Simulation summary

revPBE run on Al4Sb3As [No. 160] finished: calculated lowest direct band-gap energy E_dir = 0.467 eV
GGA-PBE run on Cu2PtNi [No. 139] finished: atomic volume = 12.7 A^3/atom
GGA-PBEsol run on Al2ScInN4 [No. 166] finished: static εr = 29.2
PBEsol+D3(BJ) run on rock salt MgO finished: atomic volume = 9.1 A^3/atom; vs experiment: volume 9.35 Å³/atom (300 K, diffraction)